CoPt (Pm$\bar{3}$m), P = 4 GPa by rSCAN (remark: doubtful: it includes the strain energy of another functional's geometry) -> enthalpy relative to the P-6m2 structure 48.52 meV/atom
Au$_{2}$MnGeS$_{4}$ (I$\bar{4}$2m) by GGA-PBEsol -> density of states within about 0.2 eV of the Fermi level 0.139 states/eV per atom, spin polarisation near the Fermi level 21.42 %, largest spin moment on one atom 4.062 μB
Pb$_{2}$ZrSnO$_{6}$ (I4mm) by MACE-MPA-0 (machine-learned potential) -> lowest optical phonon at the zone centre (negative if imaginary) -82.08 cm⁻¹
Ni$_{2}$AuSn (P4/mmm), +1.2% (001) biaxial strain by LDA -> theoretical band gap 0.00 eV
CdZn2Se3 (P3m1), +1.5% uniaxial strain along [11-20] by GGA-PBE -> lowest optical phonon at the zone centre (negative if imaginary) 25.62 cm⁻¹
SnWSe4 (P2/m), at 2 GPa by r²SCAN -> density of states within about 0.2 eV of the Fermi level 0.352 states/eV per atom
tin carbide (P6$_{3}$mc), under uniaxial strain of -0.8% in the [1$\bar{1}$00] direction by GGA-PBEsol -> lattice constant a 3.532 Å, lattice constant c 11.62 Å, density 6.877 g/cm³, mean distance to the nearest neighbour 2.168 Å, shortest distance from C to its first shell of neighbours 2.167 Å, longest distance from C to its first shell of neighbours 2.180 Å
Cu2ZnSnO4 (P-3m1) by MACE-MPA-0 (machine-learned potential) (remark: without LO-TO splitting) -> highest zone-center phonon 658 cm⁻¹
HfTi$_{4}$N$_{5}$ (I4/m), -4.5% (100) biaxial strain by r²SCAN -> volume 9.4 Å³ per atom
AlB$_{3}$N$_{4}$ (P3m1), -2% (11$\bar{2}$0) biaxial strain by GW (G₀W₀@PBE) -> theoretical band gap 5.05 eV
rocksalt zinc(II) oxide, +3% (001) biaxial strain by PBE+D3(BJ) -> energy relative to the unstrained cell 10.93 meV/atom, mean in-plane stress, positive in tension 5.472 GPa
hcp nickel (P6$_{3}$/mmc) by GGA-PBEsol -> volume 10.4 Å³ per atom; vs experiment: Ni (Fm-3m): volume = 10.94 Å³/atom (diffraction)